Simulation summary

crystal, space group, case, functional, remark, result, experimental value
Y2HfN2, P63/mmc, -, r2SCAN, -, average surface energy γ_avg of the Wulff particle 1.31 J m-2; Wulff shape flatness 1.06; equilibrium crystal shape (ECS) elongation 1; sphericity Ψ of the equilibrium particle shape 0.94; E_f of a 5 nm nanoparticle -1.272 eV atom⁻¹, -
rubidium hafnium nitride RbHf3N4, No. 186, -, PBEsol, -, ρ 10.45 g/cm3; E_hull (compound itself excluded from the hull) 92 meV/atom; electronic density of states at the Fermi level N(E_F) 0.37 per eV per atom, -
mercury beryllium sulfide Hg3BeS4, No. 121, (110) face, r2SCAN, -, γ_surf 0.33 J m-2, -
Ag15Cd8ZnAlGe7Se32, No. 1, -, HSEsol, -, E_form -0.41 eV atom⁻¹, -
frankdicksonite (barium fluoride), -, -, r2SCAN, -, E_form -4.18 eV atom⁻¹, "formation enthalpy = -1209 kJ/mol (298 K, experimental value from the JANAF tables)"
LiGdHg30Se8S24, No. 8, -, r²SCAN+rVV10, -, E_hull (compound itself excluded from the hull) 60 meV/atom, -
Cs15Na5CoMo9O40, No. 1, -, r²SCAN+U, the magnetic order is undecided, maximum local magnetic moment 0.54 μ_B; μ_0M 0.01 T; energy gain of the FM state over the most stable alternative spin configuration 0.0 meV per magnetic atom, -
LiAgAl6, Fm-3m, (110) surface, r2SCAN, -, γ_surf 0.85 J m-2, -
Ti-Sn compound TiSn3, No. 136, -, r2SCAN, -, calculated band gap 0.00 eV, -
Zr2Ge2SiTe, No. 63, -, r²SCAN+rVV10, -, E_form -0.80 eV atom⁻¹, -
copper zinc tantalum oxide Cu3Zn2TaO6, No. 12, -, HSEsol, -, volume per atom 11.7 Å³/atom, -
lithium magnesium telluride Li2Mg2Te3, No. 63, point defect H_i, r2SCAN, -, binding energy E_b of one inserted H atom -1.61 eV; volume occupied by a single inserted H atom -6.3 Å3; M_tot(host cell + one H atom) − M_tot(host cell) 1 μ_B, -
Ca5MgCd4O10, C2/m, -, HSE06, -, calculated band gap 3.75 eV, -
cesium lithium gallium arsenide Cs2LiGaAs2, No. 115, -, HSE06+D3, -, magnetic moment per atom 0.00 μ_B/atom, -
calcium gadolinium silver oxide Ca8Gd15AgO32, No. 12, -, r2SCAN, -, ρ 5.99 g/cm3; E_hull (compound itself excluded from the hull) 95 meV/atom; energy of cohesion 6.38 eV atom⁻¹, -
Co4GeC13O13, No. 2, -, HSE06, -, calculated min. direct gap 3.18 eV, -
sodium copper hafnium selenide NaCuHfSe3, No. 62, (101) face, r2SCAN, -, γ_surf 0.40 J m-2, -
ruthenium tantalum oxide Ru4Ta5O18, No. 136, -, r2SCAN, -, ρ 8.74 g/cm3; E_hull (compound itself excluded from the hull) 29 meV/atom; energy of cohesion 6.64 eV atom⁻¹; electronic density of states at the Fermi level N(E_F) 0.14 per eV per atom, -
BaCu3GeO, No. 139, -, r²SCAN+rVV10, -, bulk modulus K 98 GPa, -
nickel gallium silicide NiGaSi, No. 166, -, r2SCAN, -, magnetic moment per atom 0.00 μ_B/atom, -
Sr-Ca-Bi compound SrCaBi2, No. 187, -, r²SCAN+rVV10, -, volume per atom 36.7 Å³/atom, -
Zr-Ir compound ZrIr, No. 62, -, PBEsol, -, elastic shear modulus 58 GPa; Young's modulus 157 GPa, -
Hf2TaO5N, P21/c, -, "HSE06 (on a learned potential's structures, which DFT didn't relax again where its forces were small, with any size correction from that potential's own relaxations, and in HSE06's lattice)", -, "E_m (Cu_i, lowest-barrier path, HSE06) 2.07 eV", -
Ag5AlTe4, P1, -, HSE06, -, calculated band gap 0.71 eV, -